Task: estimate the r²SCAN result for Zn substituting for Li in CsLiHgSe2 in I-4m2 (1 in 5).
Answer: a-axis lattice constant 4.477 Å, lattice parameter c 14.78 Å, mean dopant-site bond length (CN = 4) 2.538 Å and relative variation of the volume per atom 2.794 %

Q: What does r²SCAN give for Ni substituting for Co in YCoGa5 in P4/mmm (1 in 4)?
A: The near-Fermi-level density of states (DOS, window half-width ≈ 0.4 eV) is 0.330 states/eV per atom.

Q: What does AM05 give for a neutral Se-on-S antisite (site 1 of 3) in Zn3Al2S5Se in R3 (33-atom cell, from the pure elements) (remark: doubtful: it includes the strain energy of another functional's geometry)?
A: The energy of formation is 0.43 eV.

As measured, undoped Sr2Cu2ZnO2S2 (I4/mmm) has a band gap of 2.5 eV.
Task: estimate the HSE result for a Cl_S center in tetragonal Sr2Cu2ZnO2S2 in I4/mmm (Cl doping level: 25%).
Answer: computed largest gap near E_F 1.246 eV and computed HOMO-LUMO gap 0.000 eV